Simulation summary

## Ge2N2O (Imm2), [010] axis strained uniaxially by +3%
PBE+D3 results
volume: 14.2 A^3/atom
experiment: unstrained Ge2N2O (Cmc21): volume 13.68 Å³/atom (diffraction)